## ferroelectric orthorhombic zirconium dioxide
hybrid DFT (HSE06) results
calculated min. direct gap: 5.64 eV
experimental value: ZrO2 (monoclinic, P21/c): smallest direct gap = 5.3 eV (electron energy loss spectroscopy)

## iron(III) tantalate (FeTaO$_4$) (space group Pmc2$_1$, No. 26)
hybrid DFT (HSE06) results
calculated min. direct gap: 3.98 eV

## NiN$_2$O$_2$F$_4$ (space group C2/m, No. 12)
hybrid DFT (HSE06) results
calculated min. direct gap: 2.44 eV

## Sr$_4$NiO$_5$ (space group P$\bar{3}$m1, No. 164)
r2SCAN+U results
calculated min. direct gap: 1.97 eV

## strontium scandate (SrSc$_2$O$_4$) (space group Cmcm, No. 63), non-spin-polarized
DFT (r2SCAN) results
calculated min. direct gap: 3.41 eV

## copper cobaltite (CuCo$_2$O$_4$) (space group I4$_1$/amd, No. 141)
hybrid DFT (HSE06) results
calculated min. direct gap: 2.77 eV
density: 6.36 g/cm³
energy above the convex hull of competing phases: 20 meV per atom
experimental value: CuCo2O4 (spinel, Fd-3m): optical gap = 1.38 eV (powder, direct transition, 32 nm crystallites, diffuse reflectance)

## PbRu$_2$O$_6$ (space group P$\bar{3}$1m, No. 162)
hybrid DFT (HSE06) results
calculated min. direct gap: 1.85 eV
density: 6.84 g/cm³
energy above the convex hull of competing phases: -18 meV per atom

## aluminium phosphate (AlPO$_4$) (space group Cmmm, No. 65)
DFT (r2SCAN) results
calculated min. direct gap: 4.07 eV

## TiTcO$_4$ (space group I4$_1$md, No. 109)
hybrid DFT (HSE06) results
calculated min. direct gap: 1.78 eV
density: 5.45 g/cm³
energy above the convex hull of competing phases: 19 meV per atom

## magnesium orthotitanate (Mg$_2$TiO$_4$) (space group P$\bar{3}$, No. 147)
DFT (r2SCAN) results
calculated min. direct gap: 3.70 eV

## sodium yttrium sulfide (NaYS$_2$) (space group R$\bar{3}$m, No. 166)
hybrid DFT (HSE06) results
calculated min. direct gap: 4.17 eV
bandgap calculated with spin–orbit coupling (SOC): 3.23 eV
density: 3.23 g/cm³
energy above the convex hull of competing phases: -153 meV per atom
experimental value: NaYS2 (R-3m): band gap = 4.01 eV (doped, band edge in photoluminescence excitation)

## Ag$_2$BiGeO$_5$ (space group P$\bar{1}$, No. 2)
r2SCAN+rVV10 results
calculated min. direct gap: 0.62 eV